r²SCAN gives the (0001) surface of NbAsSeS (R$\bar{3}$m) a surface energy of 0.05 J/m2.
r²SCAN gives ZrSn2O6 (P42/mnm) a density of 6.33 g/cm³, an energy above competing phases of 47 meV/atom and a cohesive energy of 5.70 eV/atom.
r2SCAN+rVV10 predicts that CsSnBr$_{2}$Cl (Pnma) has a computed band gap of 3.05 eV. Experiment gives CsSnBr2Cl (alloy, Pm-3m) a band gap of 2.1 eV (diffuse reflectance).
HSE (25% exact exchange, 33% in cubic BN) defect energies in mass action gives diamond (C) with 10^20 cm⁻³ of boron incorporated during growth at 1700 °C a log10 of the holes per cm³ of 18.78, a log10 of the solubility per cm³ of 19.82 and a supersaturation of 0.134 eV.